MoAg2 (Immm) was studied in SevenNet-0 (machine-learned potential), where its GH equals 23.07 GPa, its Hill Young's modulus EH equals 65.47 GPa, its ν (Hill average) equals 0.419, its longitudinal sound velocity vl (polycrystalline) equals 4.005 km s⁻¹, its transverse acoustic velocity vT in polycrystalline form equals 1.497 km s⁻¹ and its Debye temperature ΘD from the average sound velocity equals 197.7 K.
AuNb4 (Fmmm) was studied in PET-OMAD-S (machine-learned potential), where its GH equals 37.85 GPa, its Hill Young's modulus EH equals 105.3 GPa, its ν (Hill average) equals 0.391, its longitudinal sound velocity vl (polycrystalline) equals 4.408 km s⁻¹, its transverse acoustic velocity vT in polycrystalline form equals 1.865 km s⁻¹ and its Debye temperature ΘD from the average sound velocity equals 242.5 K.
Within PET-OMat-S (machine-learned potential), Sn5ZrN8 (R-3m) is found to have a GH of 95.75 GPa, a Hill Young's modulus EH of 239.5 GPa, an elastic constant C11 of 307.2 GPa, an elastic constant C12 of 98.97 GPa, an elastic constant C13 of 82.85 GPa and an elastic constant C33 of 296.4 GPa.
ordered In0.25Al0.75As0.25P0.25Sb0.5 (I212121) was studied in MACE-MPA-0 (machine-learned potential), where its GH equals 27.34 GPa, its Hill Young's modulus EH equals 71.34 GPa, its ν (Hill average) equals 0.305, its theoretical Vickers hardness (Hv, empirical model) equals 4.128 GPa, its longitudinal sound velocity vl (polycrystalline) equals 4.839 km s⁻¹ and its transverse acoustic velocity vT in polycrystalline form equals 2.565 km s⁻¹.
TaLaSr2O6 (R-3) was studied in SevenNet-l3i5 (machine-learned potential), where its GH equals 46.36 GPa, its Hill Young's modulus EH equals 122.7 GPa, its elastic constant C11 equals 205.4 GPa, its elastic constant C12 equals 97.40 GPa, its elastic constant C13 equals 68.14 GPa and its elastic constant C33 equals 172.1 GPa.
LiVTe2 (P63/mmc) (on the lattice of LiNbTe2) was studied in DFT (PBEsol), where its GH equals 29.67 GPa, its Hill Young's modulus EH equals 72.19 GPa, its elastic constant C11 equals 93.66 GPa, its elastic constant C12 equals 24.02 GPa and its elastic constant C13 equals 21.92 GPa.
PdSrGe3 (I4mm) was studied in PET-OMAD-S (machine-learned potential), where its GH equals 26.76 GPa, its Hill Young's modulus EH equals 71.78 GPa, its elastic constant C11 equals 103.8 GPa, its elastic constant C12 equals 62.83 GPa, its elastic constant C13 equals 61.09 GPa and its elastic constant C33 equals 101.2 GPa.
SnCu14Mn (P4/mmm) was studied in MACE-MPA-0 (machine-learned potential), where its GH equals 40.54 GPa, its Hill Young's modulus EH equals 109.5 GPa, its elastic constant C11 equals 191.6 GPa, its elastic constant C12 equals 69.68 GPa, its elastic constant C13 equals 112.1 GPa and its elastic constant C33 equals 134.5 GPa.
HfFeBC (P4/nmm) was studied in PET-OMat-S (machine-learned potential) (remark: not the ground state), where its GH equals 116.2 GPa, its Hill Young's modulus EH equals 294.4 GPa, its elastic constant C11 equals 352.3 GPa, its elastic constant C12 equals 198.9 GPa, its elastic constant C13 equals 99.21 GPa and its elastic constant C33 equals 396.9 GPa.
CsBaH3 (Pm-3m) was studied in SevenNet-0 (machine-learned potential), where its GH equals 9.70 GPa, its Hill Young's modulus EH equals 23.43 GPa, its elastic constant C11 equals 25.74 GPa, its elastic constant C12 equals 7.15 GPa, its elastic constant C44 equals 9.98 GPa and its ν (Hill average) equals 0.207.
Within HSE06 hybrid DFT, TiSn2O4 (P42/mbc) (remark: doubtful: the cell is unstable against strain in DFT) is found to have a GH of 19.69 GPa, a Hill Young's modulus EH of 54.22 GPa, an elastic constant C11 of 85.62 GPa, an elastic constant C12 of 82.09 GPa, an elastic constant C13 of 35.62 GPa and an elastic constant C33 of 190.7 GPa.
NiRh5 (P4/mmm) was studied in PET-OMat-S (machine-learned potential), where its GH equals 128.2 GPa, its Hill Young's modulus EH equals 325.4 GPa, its elastic constant C11 equals 420.0 GPa, its elastic constant C12 equals 119.7 GPa, its elastic constant C13 equals 175.3 GPa and its elastic constant C33 equals 333.2 GPa.
Within MACE-MPA-0 (machine-learned potential), Au8Ti (I4/mmm) is found to have a GH of 23.05 GPa, a Hill Young's modulus EH of 65.31 GPa, an elastic constant C11 of 153.8 GPa, an elastic constant C12 of 111.9 GPa, an elastic constant C13 of 123.4 GPa and an elastic constant C33 of 150.4 GPa.
Within PET-OMAD-S (machine-learned potential), VRh (Pmma) (on the lattice of TaRh) is found to have a GH of 52.74 GPa, a Hill Young's modulus EH of 139.2 GPa, a ν (Hill average) of 0.319, a longitudinal sound velocity vl (polycrystalline) of 4.893 km s⁻¹, a transverse acoustic velocity vT in polycrystalline form of 2.520 km s⁻¹ and a Debye temperature ΘD from the average sound velocity of 337.8 K.
Fe4PtPd3 (P4/mmm) was studied in EAM (force field), where its GH equals 56.19 GPa, its Hill Young's modulus EH equals 152.9 GPa, its elastic constant C11 equals 280.6 GPa, its elastic constant C12 equals 112.0 GPa, its elastic constant C13 equals 164.0 GPa and its elastic constant C33 equals 203.0 GPa.
Within r2SCAN meta-GGA, AgGaTe2 (P-4m2) is found to have a GH of 16.98 GPa, a Hill Young's modulus EH of 45.41 GPa, an elastic constant C11 of 73.79 GPa, an elastic constant C12 of 24.95 GPa, an elastic constant C13 of 39.09 GPa and an elastic constant C33 of 65.38 GPa.
Rh2Mo (I4/mmm) was studied in MACE-MPA-0 (machine-learned potential), where its GH equals 136.7 GPa, its Hill Young's modulus EH equals 346.3 GPa, its elastic constant C11 equals 460.6 GPa, its elastic constant C12 equals 107.8 GPa, its elastic constant C13 equals 170.6 GPa and its elastic constant C33 equals 405.4 GPa.
Within PET-OMAD-S (machine-learned potential), Sn2ScN3 (P-3m1) is found to have a GH of 66.03 GPa, a Hill Young's modulus EH of 173.6 GPa, an elastic constant C11 of 255.9 GPa, an elastic constant C12 of 101.7 GPa, an elastic constant C13 of 105.9 GPa and an elastic constant C33 of 267.6 GPa.
Within MACE-MPA-0 (machine-learned potential), TiSiO4 (I-4m2) is found to have a GH of 87.88 GPa, a Hill Young's modulus EH of 231.0 GPa, an elastic constant C11 of 315.6 GPa, an elastic constant C12 of 147.2 GPa, an elastic constant C13 of 160.2 GPa and an elastic constant C33 of 297.7 GPa.
C4H8N10S8 (P-1) was studied in rVV10, where its GH equals 8.29 GPa, its Hill Young's modulus EH equals 22.00 GPa and its ν (Hill average) equals 0.327.
MnCo2 (Fd-3m) (on the lattice of TiCo2) was studied in PET-OMat-S (machine-learned potential), where its GH equals 51.61 GPa, its Hill Young's modulus EH equals 139.9 GPa, its elastic constant C11 equals 200.3 GPa, its elastic constant C12 equals 141.0 GPa, its elastic constant C44 equals 74.74 GPa and its ν (Hill average) equals 0.355.
CS2 (P42/mnm) was studied in PET-MAD-S 1.6+D3(BJ) (machine-learned potential) (remark: doubtful: it relaxed to a cell whose proportions differ from the given one's by over 8%), where its GH equals 2.83 GPa, its Hill Young's modulus EH equals 6.94 GPa, its elastic constant C11 equals 6.85 GPa, its elastic constant C12 equals 2.03 GPa, its elastic constant C13 equals 3.25 GPa and its elastic constant C33 equals 7.33 GPa.
Within SevenNet-l3i5 (machine-learned potential), Ti5Co6Ir (Cmmm) is found to have a GH of 34.53 GPa, a Hill Young's modulus EH of 97.40 GPa, a ν (Hill average) of 0.410, a longitudinal sound velocity vl (polycrystalline) of 5.220 km s⁻¹, a transverse acoustic velocity vT in polycrystalline form of 2.037 km s⁻¹ and a Debye temperature ΘD from the average sound velocity of 292.0 K.
Au2MgSiS3Se (Cm) was studied in PET-OMat-S (machine-learned potential), where its GH equals 14.50 GPa, its Hill Young's modulus EH equals 37.64 GPa, its ν (Hill average) equals 0.297, its longitudinal sound velocity vl (polycrystalline) equals 2.983 km s⁻¹, its transverse acoustic velocity vT in polycrystalline form equals 1.602 km s⁻¹ and its Debye temperature ΘD from the average sound velocity equals 187.8 K.
Within MACE-MPA-0 (machine-learned potential), Co3Ti2Si (P63/mmc) is found to have a GH of 76.73 GPa, a Hill Young's modulus EH of 204.3 GPa, an elastic constant C11 of 368.8 GPa, an elastic constant C12 of 139.8 GPa, an elastic constant C13 of 127.2 GPa and an elastic constant C33 of 302.1 GPa.
Within MACE-MPA-0 (machine-learned potential), WMg3N4 (I-42m) is found to have a GH of 58.47 GPa, a Hill Young's modulus EH of 152.0 GPa, an elastic constant C11 of 175.2 GPa, an elastic constant C12 of 98.64 GPa, an elastic constant C13 of 103.1 GPa and an elastic constant C33 of 178.2 GPa.
Within DFT (PBEsol), WMnBa2O6 (I4/mmm) (remark: not the ground state) is found to have a GH of 51.61 GPa, a Hill Young's modulus EH of 134.4 GPa, a maximum site-projected spin moment of 4.161 μ_B, a ν (Hill average) of 0.302, a longitudinal sound velocity vl (polycrystalline) of 4.920 km s⁻¹ and a transverse acoustic velocity vT in polycrystalline form of 2.620 km s⁻¹. In the lab, WMnBa2O6 (Fm-3m) shows an ordered moment of 4.5 μB (for Mn, give or take 0.1, at 2 K, by neutron diffraction, on a powder).
Within vdW-DF2, B4N3P (Amm2) is found to have a GH of 229.4 GPa, a Hill Young's modulus EH of 527.2 GPa, a ν (Hill average) of 0.149, a theoretical Vickers hardness (Hv, empirical model) of 34.64 GPa and a longitudinal sound velocity vl (polycrystalline) of 13.29 km s⁻¹.
ordered CaZn3Si0.5Ge0.5 (Amm2) was studied in PET-OMat-S (machine-learned potential), where its GH equals 37.11 GPa, its Hill Young's modulus EH equals 92.37 GPa, its ν (Hill average) equals 0.245, its longitudinal sound velocity vl (polycrystalline) equals 4.660 km s⁻¹, its transverse acoustic velocity vT in polycrystalline form equals 2.709 km s⁻¹ and its Debye temperature ΘD from the average sound velocity equals 336.4 K.
NiAl2S4 (C2/m) was studied in r2SCAN meta-GGA, where its GH equals 42.93 GPa, its Hill Young's modulus EH equals 110.6 GPa, its maximum site-projected spin moment equals 1.408 μ_B, its ν (Hill average) equals 0.288, its longitudinal sound velocity vl (polycrystalline) equals 6.479 km s⁻¹ and its transverse acoustic velocity vT in polycrystalline form equals 3.534 km s⁻¹.
CaRb2Cl2Br2 (I4/mmm) was studied in SevenNet-l3i5 (machine-learned potential), where its GH equals 7.95 GPa, its Hill Young's modulus EH equals 20.64 GPa, its elastic constant C11 equals 37.03 GPa, its elastic constant C12 equals 8.55 GPa, its elastic constant C13 equals 8.35 GPa and its elastic constant C33 equals 29.54 GPa.
Within Stillinger-Weber (force field), zinc-blende HgSe (F-43m) is found to have a GH of 18.81 GPa, a Hill Young's modulus EH of 50.32 GPa, an elastic constant C11 of 70.47 GPa, an elastic constant C12 of 42.16 GPa, an elastic constant C44 of 22.76 GPa and a ν (Hill average) of 0.338. When it is measured, the shear modulus is 14.8 GPa (isotropic average of measured elastic constants), the C11 is 62.2 GPa (zinc blende, 292 K, ultrasound), the C12 is 51.9 GPa, the C44 is 22 GPa (cubic) and the Poisson's ratio is 0.361 (isotropic average of measured elastic constants).